Computed values

Ga$_3$B$_3$N$_5$Sb (P3m1) was studied in rev-vdW-DF2, where its energy of formation equals 0.34 eV/atom.

Within DFT-r2SCAN, Zr$_2$Al$_4$C$_5$ (R$\bar{3}$m) (biaxial ε$_∥$ = +1.5%, (0001) plane) is found to have a volume of 12.3 Å³/atom. Experimentally, unstrained Zr2Al4C5 (R3m) has a volume of 11.86 Å³/atom (diffraction).

AsSbSe$_2$Te (P2/m) was studied in r2SCAN+D3(BJ), where its volume equals 26.7 Å³/atom.

BaSrTi2O6 (P4/mmm) (at 3 GPa) was studied in DFT-PBE, where its theoretical smallest direct gap equals 1.870 eV. Measurements on BaSrTi2O6 (alloy, Pm-3m) find a smallest direct gap of 3.96 eV (film, optical transmittance).

WMoO4 (P-6m2) (-1% uniaxial strain along [1-100]) was studied in PBE+D3(BJ) (remark: without LO-TO splitting), where its top optical phonon equals 727 cm-1.

B2 NiAl (Pm-3m) (on the lattice of RuAl) was studied in DFT-PBE, where its density of states within about 0.2 eV of the Fermi level equals 0.483 states/eV per atom and its largest spin moment on one atom equals 0.000 μB.

Sr2SnTiO6 (Amm2) was studied in PBE+rVV10L, where its theoretical smallest direct gap equals 3.126 eV.

Within DFT-r2SCAN, ZrWO5 (Pm) is found to have a volume of 13.7 Å³/atom.

Mo$_2$WNbSe$_8$ (Imm2) ((010)-plane biaxial strain: +1.5%, cell clamped out of plane) was studied in PBE+D3(BJ), where its mean distance to the nearest neighbour equals 2.548 Å, its shortest distance from Se to its first shell of neighbours equals 2.539 Å and its longest distance from Se to its first shell of neighbours equals 2.597 Å.

SnSiO$_4$ (P2) was studied in DFT-PBEsol, where its energy of formation equals -2.05 eV/atom.

Within DFT-PBE, AlZn$_2$Pt$_3$ (P4/mmm) (lattice parameters set to Ni$_3$Zn$_2$Al values) is found to have a mean distance to the nearest neighbour of 2.496 Å and a mean distance from the Pt site to its first shell of neighbours of 2.651 Å.

Within PET-MAD-S 1.6 (machine-learned potential), SbAlP$_2$ (R3m) is found to have a volume of 26.7 Å³/atom.